DFT results

[hybrid DFT (HSE06)] trigonal TiSi₂C₃ (P3m1), at 15 GPa: calculated band gap E_g = 1.68 eV
[DFT (r2SCAN)] cubic perovskite MgCsCl₃ (Pm3̄m) (remark: without LO-TO splitting): ω_max(Γ) = 232 cm⁻¹
[r²SCAN+D3(BJ)] monoclinic ZnTe (C2/m): a-axis length = 7.403 Å, lattice constant b = 4.274 Å, unit cell dimension c = 7.463 Å, crystal density = 5.751 g cm⁻³, average nearest-neighbor distance ⟨d_NN⟩ = 2.641 Å, average distance from Te to its 4 nearest neighbors = 2.676 Å [measured: ZnTe (cubic, F-43m): density = 5.636 g/cm³ (single crystal, 298 K)]
[HSE12s+SOC] rhombohedral Zr₂SbS (R3m): average volume per atom = 20.5 Å3/atom
[DD-r²SCANH] CsRbH4N2 (Pm), +1.5% biaxial strain in the (001) plane: calculated lowest direct band-gap energy E_dir = 5.249 eV
[DD-RSH-CAM] trigonal AlCu₂ScO₄ (P3̄m1): calculated band gap E_g = 4.29 eV
[PET-MAD-S 1.6 (machine-learned potential)] Ba2LaZrO6 (C2/m), at 12 GPa: min. optical phonon freq. at Γ (imag. as negative) = 84.83 cm⁻¹
[DFT (PBEsol)] tetragonal RhPd₅V₂ (I4/mmm): elastic stiffness constant C13 = 176.4 GPa, elastic stiffness constant C33 = 316.6 GPa, elastic stiffness constant C44 = 136.5 GPa, maximum local spin moment = 1.011 Bohr magnetons, isotropic Poisson ratio (VRH) = 0.301, longitudinal sound velocity v_l (polycrystalline) = 5.757 km/s
[hybrid DFT (HSE06)] hexagonal Nb₃N (P6̄m2): average volume per atom = 14.7 Å3/atom
[optB88-vdW] tetragonal Ru₂CaGeAs (I4mm): average volume per atom = 18.6 Å3/atom
[DFT (PBEsol)] orthorhombic Li₂NaSe₉ (Imm2) (remark: without LO-TO splitting): ω_max(Γ) = 272 cm⁻¹
[DFT (r2SCAN)] cubic InAg₂Sr (F4̄3m): crystal density = 7.191 g cm⁻³, average nearest-neighbor distance ⟨d_NN⟩ = 3.154 Å, a-axis length = 7.283 Å, Ag-site bond length averaged over the 8 nearest neighbours = 3.154 Å
[SCAN] monoclinic BaSbO₃ (C2/m), in the BaBiO₃ lattice: calculated lowest direct band-gap energy E_dir = 2.025 eV [measured: unstrained BaSbO3 (breathing-distorted cubic perovskite, Fm-3m): smallest direct gap = 2.54 eV (powder, 300 K, diffuse reflectance spectroscopy)]
[PET-MAD-S 1.6 (machine-learned potential)] tetragonal AlMg₂LiSe₄ (I4̄): polycrystalline shear modulus in the Voigt-Reuss-Hill approximation = 19.48 GPa, VRH-averaged elastic modulus E = 50.97 GPa, elastic stiffness constant C11 = 60.38 GPa, elastic stiffness constant C12 = 37.46 GPa, elastic stiffness constant C13 = 35.63 GPa, elastic stiffness constant C33 = 59.92 GPa
[DFT (r2SCAN)] tetragonal MgCaF₄ (I4₁/a): average volume per atom = 12.4 Å3/atom
[hybrid DFT (HSE06)] orthorhombic Bi₃Ru₂Co₄Mn₃ (Imm2): density of states within about 0.4 eV of the Fermi energy = 0.410 states/eV per atom, near-E_F spin polarization = 3.92 %, maximum local spin moment = 4.168 Bohr magnetons, mixing energy relative to MnRu₂Bi and MnCo₂Bi in the Fm3̄m structure = -12.85 meV per atom